DFT results

Crystal; Symmetry; System; Method; Remark; Result; observed
breithauptite (NiSb); -; -; GGA-PBEsol; -; atomic volume 16.8 Å³/atom; volume = 17.28 Å³/atom (diffraction)
O3-NaRhO₂; -; -; LDA; doubtful; CBM effective mass 0.86 m_0; -
Al₃NP₂; P3m1; on the lattice of Ga3NP2; B3LYP; -; calculated bandgap energy 1.43 eV; -
MgCuO2; P-4m2; -; LDA; doubtful; "DOS within ~0.2 eV of E_F 0.259 states/eV per atom; spin polarization ratio near the Fermi energy 36.14 %"; -
rorisite (CaFCl); -; -; optB88-vdW; doubtful; reciprocal of the direction-averaged inverse hole effective mass 1.592 m_0; -
Ge₂Si; I4₁/amd; -; GGA-PBEsol; -; Debye temperature from elastic constants 415.8 K; -
zincblende ZnS; -; at 5 GPa; r²SCAN; -; calculated E_g (direct) 2.985 eV; ZnS (sphalerite, F-43m): band gap = 3.8 eV (p-type)
HfWSi; P3m1; -; GGA-PBEsol; doubtful; "phonon-limited basal-plane resistivity at 300 K 56.87 μΩ-cm; phonon-induced electrical resistivity in the c direction at 300 K 113.9 μΩ-cm; λ_e-ph 0.706; electron mean free path λ (300 K) 3.458 nm"; -
zinc-blende BeS; F-43m; -3% uniaxial strain along [111]; GGA-PBEsol; -; atomic volume 13.9 Å³/atom; -
hexagonal diamond Si; -; +1% uniaxial strain along [11-20]; r²SCAN; -; ⟨ε_⊥⟩ -0.179 %; -
HfAu₂Al; Fm3̄m; -; TPSS; -; calculated bandgap energy 0.00 eV; -
beta-Li₃Sb; -; +3.6% shear strain between [001] and [110]; r²SCAN; -; "average nearest-neighbor distance 2.779 Å; shortest Sb nearest-neighbour distance 2.777 Å; d_max from Sb to its first coordination shell 2.887 Å"; -